First-principles data

* ferroelectric orthorhombic ZrO2, +1% (100) biaxial strain: PBE volume 11.8 Å³/atom [observed: unstrained ZrO2 (Pca21): volume 11.28 Å³/atom (diffraction)]
* Mn6SnBi (P-6m2), -1% biaxial strain in the (11-20) plane: PET-OMat-S (machine-learned potential) volume 13.7 Å³/atom
* tetragonal BeHgZn2Te4 (P-4m2), Pmm2-type order, 57% pairs of dissimilar atoms: PBE volume 30.3 Å³/atom
* orthorhombic KMnTiF7 (Cmcm): PBE+U volume 14.2 Å³/atom
* zinc-blende GaN: LDA volume 11.2 Å³/atom [observed: GaN (P63mc): volume 11.52 Å³/atom (diffraction)]
* HfGeW2O10 (Pmm2): PBEsol volume 12.5 Å³/atom
* TaFe3 (Fm-3m): WC volume 12.5 Å³/atom
* hexagonal SbBN2 (P-6m2): LDA volume 12.1 Å³/atom
* B1 InN: PBEsol volume 12.6 Å³/atom [observed: InN (P63mc): volume 15.39 Å³/atom (diffraction)]
* trigonal Cs2PtC2 (P-3m1): r2SCAN volume 29.4 Å³/atom [observed: volume 28.71 Å³/atom (diffraction)]
* tetragonal Be12Ta (I4/mmm): PET-OMAD-S (machine-learned potential) volume 8.5 Å³/atom
* AgCu2Sn (F-43m): PBE volume 16.5 Å³/atom